MnFe2Ge [I4/mmm] was studied in DFT-r2SCAN, where its magnetic moment per atom equals 1.4 μ_B/atom. Measurements on MnFe2Ge (hexagonal DO19, P63/mmc) find a saturation moment per atom of 1.255 μB (5 K, vibrating sample magnetometry).
Within DFT-r2SCAN, a (101) thin film of CuGa2Te4 (about 10 Å thick, orientation given in the ordered crystal's axes, with selenium in place of the outermost tellurium) is found to have a WF of 5.6 eV.